PbTi2SnO6 [P4/mmm, No. 123], external pressure of 9 GPa; PBE; average volume per atom 11.9 Å^3/atom
GaB3N2Sb2 [P3m1, No. 156]; PET-OMAD-S (machine-learned potential); average volume per atom 13.2 Å^3/atom
CrMnV2O8 [C2/m], -0.5% biaxial strain in the (001) plane; LDA; average volume per atom 11.0 Å^3/atom
cubic AlAs; GFN1-xTB (tight binding); average volume per atom 21.7 Å^3/atom [measured: volume 22.67 Å³/atom (diffraction)]
GaB5N4P2 [Amm2], at 2 GPa; PBE+D3(BJ); average volume per atom 11.3 Å^3/atom
Ga3In2Sb5 [R3m]; vdW-DF2; average volume per atom 36.7 Å^3/atom
SrHfMn2Ga10 [Pmmm, No. 47], under biaxial strain of +2.4% in the (001) plane; LDA; average volume per atom 17.0 Å^3/atom
Fe2Pt3Co3 [P4mm, No. 99]; MACE-MPA-0 (machine-learned potential); average volume per atom 13.3 Å^3/atom
NaPdGa8 [C2/m, No. 12]; PBEsol (remark: doubtful); average volume per atom 19.1 Å^3/atom
CuInO2 [R3m, No. 160]; PBEsol; average volume per atom 13.5 Å^3/atom [measured: CuInO2 (R-3m): volume 13.60 Å³/atom (diffraction)]
ordered In0.5Ga1.5O3 [R-3, No. 148], R-3-ordered, unlike-pair fraction 12%; GFN1-xTB (tight binding); average volume per atom 11.1 Å^3/atom
CuZnO2 [R3m]; PBEsol; average volume per atom 11.5 Å^3/atom